Computed values

1. SnSSe (C2/m), +1% uniaxial strain along [010], other dimensions held: PET-OMAD-S+D3(BJ) (machine-learned potential) energy difference ΔE with respect to the unstrained lattice 0.795 meV atom⁻¹, uniaxial tensile stress (negative in compression) 1.111 GPa
2. Pb7S2Se5 (R-3m): PBEsol formation energy from the elements -0.62 eV per atom
3. Hf2S3Se, two-dimensional crystal: r2SCAN conduction band minimum below the vacuum level 5.11 eV
4. Zr5SiN8 (R-3m), at 10 GPa: PBEsol average electron effective mass 0.31 m₀
5. TiSiO4 (F-43m), +1.5% biaxial strain in the (001) plane: GW (G₀W₀@PBE) calculated smallest valence-to-conduction band gap at the same k-point 7.020 eV
6. K2TaNbO6 (P4mm), +1.5% uniaxial strain along [100]: PBE (remark: doubtful) average electron effective mass 0.42 m₀
7. Ge3Si3N8 (P-6), -2% biaxial strain in the (0001) plane: HSE06@PBE calculated smallest valence-to-conduction band gap at the same k-point 5.007 eV
8. B2 CoFe: PBEsol cell volume per atom 11.1 Å³ per atom; vs observed: volume 11.66 Å³/atom (diffraction)
9. RbO3Cl (R3m), +1.6% uniaxial strain along [1-100]: PBE energy difference ΔE with respect to the unstrained lattice 0.314 meV atom⁻¹, uniaxial tensile stress (negative in compression) 0.301 GPa
10. InGaAl2O6 (R3), +1% biaxial strain in the (0001) plane: PBE calculated smallest valence-to-conduction band gap at the same k-point 2.800 eV
11. Bi2InSbTe6, two-dimensional crystal: LDA calculated smallest valence-to-conduction band gap at the same k-point 0.893 eV
12. Ge5OSe4 (I4/mmm): PBEsol cell volume per atom 20.1 Å³ per atom